Benchmark for FeC6O3SCl2 (P-1)

### Volume
| source | value | notes |
|---|---|---|
| r2SCAN+rVV10 | 16.57 Å³/atom | calculated |
| expt. | 17.24 Å³/atom | 150 K, diffraction |